Calculated properties

Compound & Symmetry & Theory & Volume [Å³ per atom] & expt. \\
\hline
Pd$_{2}$Au$_{5}$Zn$_{5}$ & C2/m, No. 12 & r²SCAN & 16.0 & - \\
C$_{13}$H$_{9}$BrN$_{4}$ & Cc, No. 9 & r2SCAN+rVV10 & 10.7 & - \\
Mg$_{2}$Ag$_{3}$Zn$_{4}$ & C2/m, No. 12 & r²SCAN & 16.1 & - \\
LiLaSn$_{2}$ & Cmcm, No. 63 & r²SCAN & 25.3 & - \\
Sc$_{5}$ZrAu$_{4}$ & P4/mmm, No. 123 & r²SCAN & 20.3 & - \\
C$_{18}$H$_{30}$Ag$_{6}$N$_{4}$O$_{18}$S$_{2}$ & P$\bar{1}$, No. 2 & r2SCAN+rVV10 & 9.5 & - \\
Hf$_{4}$AlC$_{2}$ & Cmcm, No. 63 & r²SCAN & 15.9 & - \\
Ba$_{6}$Sb$_{2}$PI$_{3}$ & C2/m, No. 12 & r2SCAN+rVV10 & 43.5 & - \\
NH$_{4}$CoPO$_{4}$·H$_{2}$O & Pmn2$_{1}$, No. 31 & r2SCAN+U+rVV10 & 8.3 & volume 8.44 Å³/atom (293 K, diffraction) \\
Ti$_{4}$VH$_{10}$ & I4/m, No. 87 & r²SCAN & 7.0 & - \\
monoclinic PtPSe4 & C2/m & r2SCAN+rVV10 & 21.4 & - \\
Sb3As & Pmm2 & r2SCAN+rVV10 & 28.3 & - \\